* SnGeO4 (I-4m2), -1.2% uniaxial strain along [001]: PBE+D3(BJ) (remark: without LO-TO splitting) highest optical phonon frequency at Γ 750 cm^-1
* Hg3S2Te (I-4m2, tetragonal): PBE (remark: without LO-TO splitting) highest optical phonon frequency at Γ 229 cm^-1
* zinc-blende GaAs (F-43m), +1.6% uniaxial strain along [110]: LDA (remark: without LO-TO splitting) highest optical phonon frequency at Γ 272 cm^-1; vs measured: unstrained GaAs (F-43m): highest zone-centre phonon 269.1 cm⁻¹ (polycrystal, 295 K, micro-Raman)
* KNaO (F-43m, cubic): WC (remark: without LO-TO splitting) highest optical phonon frequency at Γ 258 cm^-1
* β′-AgZn (Pm-3m, cubic): CHGNet 0.3.0 (machine-learned potential) (remark: without LO-TO splitting) highest optical phonon frequency at Γ 102 cm^-1
* Sr3NbTi2O9 (P4/mmm): MACE-MPA-0 (machine-learned potential) (remark: without LO-TO splitting) highest optical phonon frequency at Γ 578 cm^-1
* Ti2NbN3 (P-3m1, trigonal): SevenNet-0 (machine-learned potential) (remark: without LO-TO splitting) highest optical phonon frequency at Γ 583 cm^-1
* RhAl3 (Pm-3m, cubic), +2% uniaxial strain along [111]: PBEsol (remark: without LO-TO splitting) highest optical phonon frequency at Γ 378 cm^-1
* MgCdTe2 (P-4m2): PBE (remark: without LO-TO splitting) highest optical phonon frequency at Γ 246 cm^-1
* Ba4ZrSn3O12 (Im-3m, cubic): SevenNet-0 (machine-learned potential) (remark: without LO-TO splitting) highest optical phonon frequency at Γ 726 cm^-1
* NiLi (Pm-3m, cubic): MACE-MPA-0 (machine-learned potential) (remark: without LO-TO splitting) highest optical phonon frequency at Γ 411 cm^-1
* VWO5 (I4mm, tetragonal): PET-OMat-S (machine-learned potential) (remark: without LO-TO splitting) highest optical phonon frequency at Γ 949 cm^-1
* KLiTa2O6 (R3, rhombohedral): SevenNet-l3i5 (machine-learned potential) (remark: without LO-TO splitting) highest optical phonon frequency at Γ 745 cm^-1
* BaSrTi2O6 (R3m, rhombohedral): MACE-MPA-0 (machine-learned potential) (remark: without LO-TO splitting) highest optical phonon frequency at Γ 790 cm^-1
* ordered Sn0.5Ge0.5Te (R3m, rhombohedral): rev-vdW-DF2 (remark: without LO-TO splitting) highest optical phonon frequency at Γ 149 cm^-1
* AlLi (P-6m2), on the lattice of AlZn: PET-MAD-S 1.6 (machine-learned potential) (remark: without LO-TO splitting) highest optical phonon frequency at Γ 434 cm^-1